Compound  Symmetry  System  Functional  Remark  Result  measured
AlB2-type ZrB2  P6/mmm  -  r²SCAN+D3(BJ)-ATM  -  average DOS within approximately ±0.4 eV of the Fermi level 0.092 states/eV per atom  -
Sc3C2  R-3m  -  hybrid DFT (HSE06)  -  lowest Γ-point phonon frequency excluding acoustic modes (imaginary reported as negative) 130.1 cm⁻¹  -
HgSn2Se2Te  P3m1  -  PET-OMAD-S (machine-learned potential)  without LO-TO splitting  ω_max(Γ) 137 cm⁻¹  -
GaPt4Ba  F-43m  -  LDA (VWN)  -  average DOS within approximately ±0.2 eV of the Fermi level 0.297 states/eV per atom  -
TaRu2  P63/mmc  -  WC  -  calculated band gap Eg 0.00 eV  -
cubic antiperovskite Li3OI  -  -  DFT (r2SCAN)  -  calculated band gap Eg 4.65 eV  -
Sn2GaPtBa  Imm2  -  DFT (PBEsol)  without LO-TO splitting  ω_max(Γ) 192 cm⁻¹  -
Ca4Ni  Pm-3m  -  hybrid DFT (HSE06)  -  ΔHf -0.01 eV atom⁻¹  -
Zn2HgCdSe4  P3m1  +4.5% shear, axes [11-20] and [1-100]  Stillinger-Weber (force field)  -  total energy per atom referenced to zero strain 4.812 meV atom⁻¹; shear stress τ 1.345 GPa  -
Zn2HgCd3Te5Se  Cm  -  DFT (r2SCAN)  -  calculated band gap Eg 0.81 eV  -
Nb4CuGaC2  P-6m2  -  DFT (r2SCAN)  -  density 7.737 g/cc; average nearest-neighbor distance 2.328 angstrom; unit cell dimension a 3.145 angstrom; unit-cell edge length c 13.26 angstrom; ⟨d⟩ from the Nb site to its 3 NNs 2.183 angstrom  -
MgCd4O5  I-4  -  r²SCAN+D4  doubtful  static dielectric constant 9.8  -
CdTiO3  R3c  -  DFT (PBEsol)  -  lowest Γ-point phonon frequency excluding acoustic modes (imaginary reported as negative) 93.53 cm⁻¹; average ε∞ 6.400; directionally averaged long-wavelength refractive index 2.530; ne − no -0.174  -
Pt7Ni  Fm-3m  -  DFT (LDA)  -  average DOS within approximately ±0.2 eV of the Fermi level 1.767 states/eV per atom; spin polarization near the Fermi level -23.48 %; largest local magnetic moment (spin contribution) 0.822 Bohr magnetons  -
WSnO4  Pnna  +1.5% biaxial strain in the (100) plane  r²SCAN+SOC  -  calculated band gap Eg 1.54 eV  unstrained WSnO4 (α (orthorhombic), Pnna): band gap 1.7 eV (indirect, approximate)
2H-tantalum disulphide  P63/mmc  -  rVV10  without LO-TO splitting  ω_max(Γ) 384 cm⁻¹  highest zone-centre phonon 400 cm⁻¹ (2H, Raman spectroscopy)
Ba2RuRhGe2  P-4m2  -  BEEF-vdW  without LO-TO splitting  ω_max(Γ) 235 cm⁻¹  -
AlAu2Pt  I4/mcm  -  hybrid DFT (HSE06)  -  average DOS within approximately ±0.4 eV of the Fermi level 0.314 states/eV per atom  -
Mn2Sb  P4/nmm  -  hybrid DFT (HSE06)  not the ground state  calculated band gap Eg 0.00 eV  -
ThLi2Rb2O4  C2/m  -  DFT (r2SCAN)  without LO-TO splitting  ω_max(Γ) 569 cm⁻¹  -
CdMnSr2O2Se2  Cm  -  DFT (PBEsol)  -  net magnetization 0.00 Bohr magnetons per atom  -
ZnAuCaSr  Amm2  -  v2-sregTM  -  calculated band gap Eg 0.00 eV  -
VZrHfN3  P-6m2  -  optB86b-vdW  doubtful: it includes the strain energy of another functional's geometry  ΔHf -1.58 eV atom⁻¹  -
Al2GaN3  P-3m1  uniaxial strain ∥ [11-20]: +2%, transverse dimensions constant  DFT (PBEsol)  -  total energy per atom referenced to zero strain 5.556 meV atom⁻¹; σ_uniaxial (tensile > 0) 10.58 GPa  -